First-principles data

r2SCAN meta-GGA gives orthorhombic AlB₂PAs₂ (space group Imm2, orthorhombic) (+2.4% uniaxial strain along [010]) a longest distance from Al to its first shell of neighbours of 2.455 Å and a mean transverse strain of -0.445 %.
r2SCAN meta-GGA gives triclinic BeNa₂GeSe₃S (space group P1, triclinic) (+0.75% biaxial strain in the (001) plane) a longest distance from Na to its first shell of neighbours of 2.991 Å and a strain normal to the (001) plane of -0.263 %.
PET-OMat-S+D3(BJ) (machine-learned potential) predicts that triclinic ordered Al₀.₇₅Ga₀.₂₅Se₂ (space group P1, triclinic) has a volume of 24.9 Å³/atom.
WC gives cubic cadmium monosulfide (space group F4̄3m, cubic) (+3% biaxial strain in the (111) plane) a theoretical smallest direct gap of 0.735 eV. Measurements on unstrained CdS (sphalerite, F-43m) find a band gap of 2.4 eV.
GGA-PBEsol predicts that CaS (space group P63/mmc) (-1% uniaxial strain along [11-20]) has a volume of 22.5 Å³/atom. Measurements on unstrained CaS (Fm-3m) find a volume of 23.03 Å³/atom (diffraction).
HISS gives orthorhombic Sn₂Cu₂AuAg₃ (space group Amm2, orthorhombic) a volume of 17.5 Å³/atom.
r2SCAN meta-GGA gives B8 aluminium arsenide (+2% uniaxial strain along [0001]) a density of states within about 0.2 eV of the Fermi level of 0.194 states/eV per atom, a mean Fermi velocity of 6.219 10⁵ m/s and a uniaxial stress, positive in tension of 2.221 GPa.
PET-OMAD-S (machine-learned potential) predicts that tetragonal SnIn₂AgAu₂ (space group P4̄m2, tetragonal) (remark: without LO-TO splitting) has a highest zone-center phonon of 153 cm-1.